Calculated properties

Formula	Space group	System	Functional	Remark	Result	expt.
monoclinic RhPt2Cu8	C2/m, No. 12	-	BEEF-vdW	doubtful: it includes the strain energy of another functional's geometry	formation energy -0.04 eV atom⁻¹	-
tetragonal TiNbAl2	P4/mmm, No. 123	neutral point defect V_Nb, 32-atom cell, from the pure elements	hybrid DFT (HSE06)	doubtful: it includes the strain energy of another functional's geometry	formation energy E_f 1.93 eV	-
tetragonal Hf2RuRh	P4/mmm, No. 123	(110)-oriented surface, 9.1 Å film	vdW-DF3-opt2	-	work function Φ 4.47 eV	-
monoclinic BaCa2Mg	C2/m, No. 12	-	N12	-	D(E) averaged from about 0.4 eV below to about 0.4 eV above E_F 1.164 states/eV per atom	-
monoclinic Ta2Mo	C2/m, No. 12	point defect Fe_Mo, 1 in 12	hybrid DFT (HSE06)	-	D(E) averaged from about 0.4 eV below to about 0.4 eV above E_F 0.615 states/eV per atom	-
MgPt2Al2	Pmmn	-	PET-MAD-S 1.6 (machine-learned potential)	-	average volume per atom 16.7 Å³/atom	-
monoclinic VP2O7	C2/c, No. 15	point defect Fe_V, 1 in 4	r²SCANh	-	theoretical energy gap between occupied and unoccupied states 0.931 eV; total magnetic moment per cell 7 μ_B; largest single-site spin moment (m_max) 3.914 μ_B	-
tetragonal Zr4O4Te3S	I4mm, No. 107	-	r²SCAN+D3(BJ)	-	effective mass of electrons 1.18 m₀	-
monoclinic MnCo4Ni2	Cm, No. 8	-	DFT (r2SCAN)	-	D(E) averaged from about 0.4 eV below to about 0.4 eV above E_F 0.960 states/eV per atom; spin polarization P close to the Fermi level -68.74 %; largest single-site spin moment (m_max) 3.431 μ_B	-
tetragonal Hf2Ni2Sn	P4_2/mnm, No. 136	(100)-oriented surface, 3.5 Å film	HISS	-	work function Φ 3.91 eV	-
palmierite-type strontium orthovanadate	-	point defect Rb_Sr (6-fold site), 1 in 12	DFT-PBEsol	-	total magnetic moment per cell 0.994 μ_B; largest single-site spin moment (m_max) 0.057 μ_B	-
rhombohedral ruthenium	R-3m, No. 166	-	OFR2	-	average volume per atom 13.4 Å³/atom	Ru (P63/mmc): volume 13.55 Å³/atom (diffraction)
trigonal Hg2Zn4S5Se	P3m1, No. 156	point defect In_Hg (site 1 of 2), 1 in 6	DFT (LDA)	doubtful: it includes the strain energy of another functional's geometry	energy of substitution 0.16 eV	-
monoclinic Ga6AlAs4Sb3	Cm, No. 8	point defect Si_Sb (site 3 of 3), 1 in 9	DFT (r2SCAN)	-	theoretical energy gap between occupied and unoccupied states 0.000 eV	-
monoclinic Ta7NbC8	P2/m, No. 10	neutral point defect V_C (site 3 of 4), 32-atom cell	DFT-PBEsol	-	D(E) averaged from about 0.4 eV below to about 0.4 eV above E_F 0.328 states/eV per atom	-
tetragonal YGeS	P4/nmm, No. 129	(101)-oriented surface, 6.9 Å film	hybrid DFT (HSE06)	doubtful: it includes the strain energy of another functional's geometry	surface energy σ 0.72 J m⁻²	-
triclinic GaSO3H	P-1, No. 2	-	vdW-DF-cx	-	average volume per atom 12.4 Å³/atom	-
rhombohedral CuAg2Sn3Sb3	R3, No. 146	-	HISS	doubtful: it includes the strain energy of another functional's geometry	excess enthalpy over a mechanical mixture of P3m1 CuSnSb and P3m1 AgSnSb 26.58 meV per atom	-
tetragonal Pb6CdTe7	I4/mmm, No. 139	point defect Ag_Pb (site 2 of 3), 1 in 12	PET-OMat-S (machine-learned potential)	-	energy of substitution 1.19 eV	-
Mg6PtGa2	P-62m	(10-10) surface, 6.7 Å film	BEEF-vdW	doubtful	D(E) averaged from about 0.2 eV below to about 0.2 eV above E_F 0.551 states/eV per atom	-
monoclinic RuIr2Co	Cm, No. 8	-	PET-OMat-S (machine-learned potential)	-	VRH shear modulus G 127.1 GPa; Young's modulus E in the Hill approximation 327.4 GPa; Poisson's ratio (Voigt–Reuss–Hill average) 0.288; longitudinal acoustic velocity (polycrystalline average) 5.050 km s⁻¹; isotropic aggregate V_S 2.757 km s⁻¹; Debye characteristic temperature from elastic data 384.3 K	-
Heusler NdCu2In	-	(110)-oriented surface, 4.7 Å film	DFT-PBEsol	-	mean nearest-neighbour distance 2.665 Å	-
BaNiAuP	P4/nmm	(101) surface, 11.0 Å film	r²SCAN+SOC	doubtful: it includes the strain energy of another functional's geometry	surface energy σ 0.72 J m⁻²	-
monoclinic CdZn2S3	Cc, No. 9	(010)-oriented surface, 11.7 Å film	PBEsol+D3(BJ)	-	EA 4.08 eV	-